Calculated properties

tetragonal SiPt (space group #119) by WC => volume per atom 15.5 A^3/atom [measured: SiPt (Pnma): volume 14.79 Å³/atom (diffraction)]
monoclinic TaNbN2 (space group #12), at 6 GPa by PBE => volume per atom 10.6 A^3/atom
tetragonal CdLiBi (space group #129) by PET-OMat-S (machine-learned potential) => volume per atom 24.1 A^3/atom
tetragonal HoMnGa3 (space group #123) by PBE => volume per atom 17.8 A^3/atom
cubic K2NaAlF6 (space group #225), -2% biaxial strain in the (111) plane by r2SCAN => volume per atom 12.9 A^3/atom [measured: unstrained K2NaAlF6 (Fm-3m): volume 13.36 Å³/atom (diffraction)]
tetragonal MgTiO3 (space group #140) by LDA => volume per atom 10.1 A^3/atom [measured: MgTiO3 (R-3): volume 10.25 Å³/atom (diffraction)]
InGaCuO4 (space group R3m), -1% uniaxial strain along [0001] by PBEsol => volume per atom 11.6 A^3/atom
SnGe2Te3 (space group I4/mmm), at 4.5 GPa by PBEsol => volume per atom 25.5 A^3/atom
tetragonal Hf2ZrCN2 (space group #139) by MACE-MPA-0 (machine-learned potential) => volume per atom 12.0 A^3/atom
tetragonal W3MoO12 (space group #99), at 4 GPa by LDA => volume per atom 13.4 A^3/atom
Ti3MoAl8 (space group Amm2), +0.75% uniaxial strain along [100] by PBEsol => volume per atom 15.4 A^3/atom
rhombohedral Ti2CN (space group #166), +1.6% uniaxial strain along [0001] by PET-MAD-S 1.6 (machine-learned potential) => volume per atom 10.0 A^3/atom